Cs2NiCl5 [I4mm] by r2SCAN50 -> computed band gap 3.3 eV
rhombohedral C1 Nb2 Se2 [R$\bar{3}$m], freestanding sheet, 2 layers by rev-vdW-DF2 (remark: doubtful: the differences between the cells may be largely numerical noise or rounding) -> work function φ 5.1 eV
orthorhombic Ca1 O5 Sn2 [Cmcm], neutral tin vacancy, 48-atom cell by HSE06 hybrid DFT -> average displacement of first-nearest-neighbor atoms away from the defect site -0.085 Å, largest host-atom relaxation distance 1.449 Å
Pt7Ag2 [P-31m], (0001) surface, 13.8 Å film by rev-vdW-DF2 (remark: doubtful: it includes the strain energy of another functional's geometry) -> E$_{surf}$ 1.7 J m⁻²
monoclinic F16 Ge1 Si1 Sr4 [C2/m] by DFT (PBEsol) (remark: doubtful) -> directionally averaged hole effective mass (harmonic mean) 2.521 m₀
monoclinic Al6 As1 P4 Sb1 [Pm], neutral phosphorus vacancy (site 2 of 4), 48-atom cell by r2SCAN meta-GGA -> average displacement of first-nearest-neighbor atoms away from the defect site -0.112 Å, largest host-atom relaxation distance 0.447 Å
In2Se5 [I4/m] by DFT (PBEsol) -> elastic Debye temperature θ$_{D}$ 190.1 K
monoclinic La1 Pt8 Sr3 [Cm], neutral carbon at an interstitial site, 36-atom cell by r2SCAN meta-GGA -> largest host-atom relaxation distance 0.348 Å
Ge2 O3, sulfur at the oxygen position in a sheet, 1 in 18 by rMS-RPBEl (remark: doubtful: it includes the strain energy of another functional's geometry) -> substitution energy E$_{sub}$ 2.7 eV
tetragonal Fe1 Ga1 Hf4 [P4/mcc] by r2SCAN meta-GGA -> computed band gap 0.0 eV
Rb2K2CdP2 [R-3m], (11-20) surface, 11.6 Å film by r2SCAN meta-GGA -> computed direct gap E$_{g}$,dir 0.794 eV
orthorhombic Bi3 Hf4 Sb5 [Fmm2] by DFT (PBEsol) -> ΔH$_{f}$ -0.3 eV atom⁻¹
tetragonal Cs$_{2}$AgBiCl$_{6}$ (cesium silver bismuth chloride) [I4/m], (100) face, 15.1 Å film by SG4 -> E$_{vac}$ − E$_{VBM}$ 5.6 eV [experiment: Cs2AgBiCl6 (Fm-3m): ionisation energy 6 eV (film, UPS)]
tetragonal Ag1 Pd2 Sn1 [P4/mmm] by r2SCAN meta-GGA -> lattice parameter a 4.001 Å, unit cell dimension c 8.433 Å
tetragonal La2 Ni2 O5 [P4$_{2}$/m] by DFT (PBEsol) -> atomic volume 13 A^3/atom
Li2MgCoF6 [R3], Zn substituting for Li (6-fold site), 1 in 8 by r2SCAN meta-GGA -> lattice parameter a 5.081 Å, unit cell dimension c 13.81 Å, average distance from the impurity site to the 6 nearest atoms 2.035 Å, relative change in volume per atom 2.133 %
rhombohedral Ag4 Pt3 [R3], neutral platinum-on-silver antisite defect (site 1 of 2), 28-atom cell by DFT (PBEsol) -> electronic density of states near the Fermi level (within about 0.4 eV) 0.699 states/eV per atom
tetragonal N2 Ni1 Y2 [I4/mmm] by PBEsol+DMFT -> largest local d moment surviving at long times in the paramagnet 0.000 μ_B, maximum equal-time d-shell moment 0.873 μ_B, quasiparticle mass renormalization 1.085
monoclinic O1 Sn2 Sr6 [P2$_{1}$/c], neutral strontium vacancy (site 3 of 3), 36-atom cell by HSEsol -> largest local magnetic moment (spin contribution) 0.035 μ_B
orthorhombic Al1 Ga3 In1 P5 [Imm2], arsenic at the phosphorus position (site 3 of 5), 4% As by DSH -> computed max. energy gap near E$_{F}$ 2.251 eV, computed occupied-unoccupied gap 2.251 eV
tetragonal Mg1 Pd2 Y1 [P4/mmm] by HSE03 -> electronic density of states near the Fermi level (within about 0.4 eV) 0.356 states/eV per atom
rhombohedral NiPSe$_{3}$ (nickel phosphorus triselenide) [R$\bar{3}$], freestanding sheet, 1 layer by r2SCAN+D3(BJ) (remark: not the ground state) -> largest local magnetic moment (spin contribution) 1.342 μ_B
monoclinic Hf1 Se5 Ta1 Te1 Zr1 [Cm] by r2SCAN+rVV10 -> ΔH$_{f}$ -1.2 eV atom⁻¹
tetragonal Al1 Ni6 Ta1 [P4/mmm] by r2SCAN meta-GGA -> lattice parameter a 3.597 Å, unit cell dimension c 7.092 Å, ρ 10.13 g/cm^3, mean nearest-neighbor separation 2.513 Å, avg. distance from Ni to its 12 NNs 2.532 Å